First-principles data

Crystal; Space group; System; Functional; Remark; Result; lab value
NbS2H; R3m; sheet, 2 layers; r2SCAN; -; calculated smallest direct gap 2.563 eV; -
CaHI; P4/nmm, #129; -; HSE06+D3; -; "lattice parameter along the a axis 3.994 Å; unit cell dimension c 9.082 Å; mass per unit volume 3.850 g/cm3; average nearest-neighbor distance ⟨dNN⟩ 2.639 Å; mean layer spacing 9.082 Å"; a = 4.024 Å (powder, Guinier X-ray diffraction), density = 3.76 g/cm³ (PbFCl type)
Al2Mg3Pd4; P-3m1, #164; Al_Pd⁰ defect (8-fold site), 36-atom cell, from the pure elements; HSE06; doubtful: it includes the strain energy of another functional's geometry; defect formation energy 1.69 eV; -
A15 GeNb3; Pm-3n, #223; Fe_Ge defect, 1 in 8; r2SCAN; -; DOS near EF (about ±0.4 eV) 0.958 states/eV per atom; -
In2La4O; I4/mmm, #139; -; r2SCAN; -; heat of formation -1.25 eV atom⁻¹; -
CsHNaP; P3m1, #156; (11-20) face, 20.3 Å film; HISS; -; calculated smallest direct gap 1.884 eV; -
Ru2ZnO6; P42/mnm; Ir substituting for Ru, 1 in 8; PBEsol; -; substitution energy 0.65 eV; -
Ag2CaZn2; I4/mmm, #139; (100) face, 6.2 Å film; r2SCAN; -; DOS near EF (about ±0.2 eV) 0.410 states/eV per atom; -
I3Mo; Pmmn, #59; Br_I defect (site 2 of 4), 1 in 24; r2SCAN+rVV10; -; substitution energy -0.39 eV; -
CuNiSiSr; P-6m2, #187; -; PBEsol; -; DOS near EF (about ±0.4 eV) 0.493 states/eV per atom; -
InGaAs2; Pmm2; P substituting for As (next to 3 Ga and 1 In), 1 in 12; PBEsol; -; substitution energy -0.05 eV; -
MoPdTi2; Fm-3m, #225; -; HSE12s; -; "DOS near EF (about ±0.2 eV) 0.334 states/eV per atom; Fermi-surface average of vF 4.124 10⁵ m/s"; -
Cl6MnRbV; P312, #149; -; SevenNet-l3i5 (machine-learned potential); without LO-TO splitting; highest Γ-point phonon frequency 270 1/cm; -
HfTaAl4; F-43m; neutral Al vacancy, 24-atom cell, from the pure elements; PBEsol; -; defect formation energy 0.48 eV; -
Ni2Si2Zr; I4/mmm, #139; Hf_Zr defect, 1 in 5; PBEsol; -; DOS near EF (about ±0.4 eV) 0.602 states/eV per atom; -
CuPY; -; (11-20)-oriented film, about 8 Å thick (on the ordered crystal's own axes), with Ag for the outermost Cu; HISS; -; work function Φ 4.32 eV; -
Al5IrRh4; P4/mmm, #123; V_Rh⁰ defect (site 1 of 2), 40-atom cell; MS-PBEl; -; DOS near EF (about ±0.4 eV) 0.262 states/eV per atom; -
MgCo6AsP3; P-6m2; Mn substituting for Co (4-fold site), 1 in 18; MACE-MPA-0 (machine-learned potential); -; substitution energy 0.36 eV; -
Pb6SSe2Te3; Pmm2, #25; -; HSE06; -; average volume per atom 31.7 Å3/atom; -
Li2SrSe2; P-3m1; -; TPSS; -; me* 0.62 m_0; -
Cl8KNa2Pb2; P-1, #2; -; PBEsol+D3; doubtful: it includes the strain energy of another functional's geometry; mixing enthalpy with respect to P-1 K3Pb2Cl8 and P-1 Na3Pb2Cl8 15.85 meV atom⁻¹; -
TaW; P-1, #2; (100) face, 10.5 Å film; HSE06; -; DOS near EF (about ±0.2 eV) 0.751 states/eV per atom; -
K2NiF4-type Ca2O4Si; -; W_Ca defect, 1 in 10; r2SCAN; doubtful; largest atomic spin magnetic moment 1.183 μB; -
Sc3Se; -; (001) film, about 8 Å thick; r2SCAN; -; work function Φ 3.14 eV; -